Crystal	Space group	Case	Method	Remark	Result	measured
B20 RhSi	-	(001) surface, 4.7 Å film	DFT-PBE	-	nearest-neighbor distance averaged over all atoms 2.419 Å; extent of the slab's atomic coordinates along the surface normal 2.935 Å; min. internuclear distance 2.414 Å	-
KNaSe	F-43m	(110) surface, 7.7 Å film	DFT-r2SCAN	-	valence band maximum below the vacuum level 4.0 eV	-
PdNiGe	P4/nmm	(001) surface, 18.6 Å film	DFT-PBEsol	-	density of states N(E) averaged over approximately EF ± 0.2 eV 0.173 states/eV per atom	-
ordered RuNiSi0.5Ge0.5	P3m1	-	DFT-PBE	-	density of states N(E) averaged over approximately EF ± 0.2 eV 0.726 states/eV per atom	-
ordered NaLiTe0.5Se0.5	R3m	(11-20) surface, 11.8 Å film	PET-MAD-S 1.6 (machine-learned potential)	-	E_surf 0.3 J m-2	-
IrO2	-	slab model of the (100) surface, about 11 Å thick, with Se for the outermost O	DFT (LDA)	-	density of states N(E) averaged over approximately EF ± 0.2 eV 0.673 states/eV per atom	-
NiAl	P4/mmm	iron replacing nickel (Fe_Ni), under -1% of biaxial strain in the (001) plane, 1 in 16	DFT-PBE	-	ΔE_sub 0.6 eV	-
WSeTe	P-3m1	nanosheet, 2 layers	LDA (VWN)	-	calculated Eg^dir 1.377 eV	-
BiSb3Te6	Cm	neutral tellurium monovacancy (V_Te) (site 4 of 6), 30-atom cell, from the pure elements	PBE+D3(BJ)	-	energy of formation 1.3 eV	-
zabuyelite (Li2CO3)	C2/c	-	PBE0@PBE	-	calculated energy band gap 8.0 eV	optical gap = 7.5 eV (roughly, between 7.1 and 7.6 eV by the onset's assumed shape, at 295 K, by reflection electron energy loss spectroscopy)
Hf2TiSe6	R-3	sheet, 2 layers	DFT (LDA)	-	work function Φ 5.6 eV	-
Sc3P2	P4/m	-	DFT-PBEsol	-	density of states N(E) averaged over approximately EF ± 0.4 eV 0.835 states/eV per atom	-
NaBiSe2	R3m	(11-20) surface, 4.9 Å film	DFT-PBEsol	-	E_surf 0.2 J m-2	-
InGa2PAs2	P3m1	lead replacing indium (Pb_In), 1 in 4	SevenNet-0 (machine-learned potential)	-	ΔE_sub 1.0 eV	-
TaVRu2	P4/mmm	(110) surface, 6.2 Å film	DFT-r2SCAN	-	E_surf 2.8 J m-2	-
bcc K	-	(001) surface, 7.8 Å film	DFT-PBEsol	doubtful	density of states N(E) averaged over approximately EF ± 0.2 eV 0.900 states/eV per atom	-